Simulation summary

Q: What does HSE03 give for a sheet of SnSSe (space group P2_1/m, no. 11) (2-layer stack)?
A: The theoretical min. direct gap is 1.487 eV.

Task: estimate the GGA-PBE result for Cu6Pt (space group C2/m, no. 12) (remark: without LO-TO splitting).
Answer: highest optical phonon frequency at Γ 245 cm^-1

Q: What does GGA-PBEsol give for a neutral Si(P) center in Hf2Si2PI (space group P4mm, no. 99) (24-atom supercell)?
A: The avg. 1NN radial relaxation around the defect (+ outward, − inward) is 0.041 angstrom and the largest displacement of a host atom is 0.064 angstrom.

Task: estimate the r2SCAN+rVV10 result for a sheet of BiSbSTe2 (space group R3m) (1 layer).
Answer: orientationally averaged effective hole mass (harmonic average) 0.292 m_0

Task: estimate the GGA-PBE result for the (0001) face of hcp Pb (space group P6_3/mmc, no. 194) (t_film = 11.7 Å).
Answer: electron work function 3.7 eV
As measured, Pb (Fm-3m) has a work function of 4 eV (approximate value).

Q: What does PBE0 give for ordered In0.2Ga0.4Al0.4As (space group Imm2, no. 44)?
A: The theoretical largest Eg near the Fermi energy is 1.871 eV and the theoretical occupied-unoccupied gap is 1.871 eV.

Task: estimate the HSE06 result for the (100) face of beta-GaLiO2 (t_film = 5.4 Å).
Answer: CBM depth below vacuum 2.1 eV

Q: What does r²SCAN give for a sheet of BiSbO2Br2?
A: The valence band maximum below the vacuum level is 7.0 eV.

Q: What does GGA-PBEsol give for MnNiAl2 (space group P4/mmm)?
A: The N(E) within ~0.4 eV of EF is 0.605 states/eV per atom, the spin polarization ratio near the Fermi energy is -36.03 % and the largest atomic spin magnetic moment is 1.091 μ_B.

Task: estimate the PET-OMat-S (machine-learned potential) result for the (001) face of BiPdSb (space group P-1, no. 2) (t_film = 19.0 Å).
Answer: specific surface energy 0.3 J/m2

Q: What does PW91 give for a Pb(Ga) center (site 3 of 4) in Ga6P5As (space group R3, no. 146) (1 of 12 replaced) (remark: doubtful)?
A: The net μ_spin per cell is 0.183 μ_B and the largest atomic spin magnetic moment is 0.035 μ_B.

Q: What does GGA-PBEsol give for Ga5InP3SbAs2 (space group Pm, no. 6)?
A: The mean nearest-neighbour (NN) distance of arsenic for a coordination number of 4 is 2.483 angstrom and the mean nearest-neighbour (NN) distance of antimony for a coordination number of 4 is 2.586 angstrom.

Q: What does LDA give for beta-Ge3N4 (space group P6_3/m, no. 176)?
A: The theoretical bandgap energy is 1.9 eV.

Task: estimate the HSE06@PBE result for the (10-10) face of GaInS3 (space group R32, no. 155) (t_film = 5.5 Å).
Answer: theoretical bandgap energy 3.0 eV
In experiments on bulk GaInS3 (P61), the band gap is 2.73 eV (imaging spectroscopic ellipsometry).

Q: What does GGA-PBE give for NbTiSi4 (space group Amm2, no. 38)?
A: The unit cell dimension a is 3.596 angstrom, the length of lattice vector b is 3.553 angstrom, the lattice parameter c is 13.78 angstrom, the calculated density is 4.775 g/cm3, the average nearest-neighbor distance is 2.518 angstrom and the separation of the closest pair of atoms is 2.418 angstrom.

Task: estimate the GGA-PBE result for the (100) surface of NbW (space group Cmmm) (9.7 Å film).
Answer: average nearest-neighbor distance 2.719 angstrom, vertical distance between the film's topmost and bottommost nuclei 8.037 angstrom and separation of the closest pair of atoms 2.649 angstrom

Q: What does PBE+D3(BJ) give for Pt2VSe6 (space group C2/m, no. 12)?
A: The N(E) within ~0.2 eV of EF is 0.464 states/eV per atom, the spin polarization ratio near the Fermi energy is 65.82 % and the largest atomic spin magnetic moment is 1.416 μ_B.

Task: estimate the PET-OMAD-S (machine-learned potential) result for AlGa6P2As5 (space group R3m, no. 160).
Answer: bulk modulus B 68 GPa

Q: What does LDA give for a sheet of 1T-TiSSe (space group P3m1, no. 156) (1-layer slab)?
A: The energy of cleavage is 0.4 J/m2.

Q: What does SCAN give for ordered Al0.25Ga0.75N (space group P-43m, no. 215)?
A: The theoretical largest Eg near the Fermi energy is 2.759 eV and the theoretical occupied-unoccupied gap is 2.759 eV.
Measurements on Al0.25Ga0.75N (alloy) find an optical gap of 4.2 eV (film, nanostructure, 10 K, approximate absorption edge, waveguide layer in GaN quantum dot heterostructure, photoluminescence excitation).

Task: estimate the GGA-PBEsol result for a sheet of Bi4Sb4Se7STe4 (remark: doubtful).
Answer: CBM depth below vacuum 4.7 eV

Task: estimate the GGA-PBE result for Al5Mo (space group P6_322, no. 182).
Answer: unit cell dimension a 4.912 angstrom, lattice parameter c 8.885 angstrom, calculated density 4.130 g/cm3, average nearest-neighbor distance 2.756 angstrom and separation of the closest pair of atoms 2.752 angstrom
In the lab, it shows a = 4.912, c = 8.86 Å (diffraction). In the lab, Al5Mo (phase not stated) shows a density of 3.981 g/cm³ (X-ray).

Task: estimate the PET-OMat-S (machine-learned potential) result for the (001) surface of TiGeSi (space group C2/c) (8.7 Å film).
Answer: specific surface energy 1.5 J/m2

Task: estimate the PBE+D3(BJ) result for BiMnSbTe4 (space group R3m, no. 160).
Answer: unit cell dimension a 4.242 angstrom, lattice parameter c 40.10 angstrom, calculated density 7.141 g/cm3, average nearest-neighbor distance 2.951 angstrom and average layer spacing d_avg 13.37 angstrom

Q: What does PBEsol+D3(BJ) give for ordered SnS0.5Se1.5 (space group Pm, no. 6) (remark: doubtful: it includes the strain energy of another functional's geometry)?
A: The enthalpy of formation is -0.5 eV atom⁻¹.

Task: estimate the GGA-PBE result for Hg substituting for Sb in ScGeSbTe4 (space group R3m) (1 in 4) (remark: doubtful: it includes the strain energy of another functional's geometry).
Answer: ΔE_sub -0.2 eV

Q: What does PW91 give for the (100) face of Nb2GeSe (space group Imm2, no. 44) (t_film = 3.4 Å)?
A: The N(E) within ~0.2 eV of EF is 1.009 states/eV per atom.

Task: estimate the MACE-MPA-0 (machine-learned potential) result for NiAs-type BiNi.
Answer: volume per atom 20 Å³ per atom

Task: estimate the r²SCAN result for ordered Ba0.5Sr0.5HfO3 (space group P4/mmm, no. 123).
Answer: volume per atom 14 Å³ per atom

Task: estimate the vdW-DF-C09 result for the (001) surface of rutile HfO2 (space group P42/mnm) (8.0 Å film).
Answer: CBM depth below vacuum 1.8 eV
In experiments on HfO2 (phase not stated), the electron affinity is 2.5 eV.

Q: What does GGA-PBEsol give for β-W?
A: The volume per atom is 16 Å³ per atom.
Experiment gives it a volume of 16.42 Å³/atom (diffraction).

Q: What does HSEsol give for the (11-20) face of AlCu2ScO4 (space group P-3m1, no. 164) (t_film = 7.5 Å)?
A: The CBM depth below vacuum is 1.9 eV.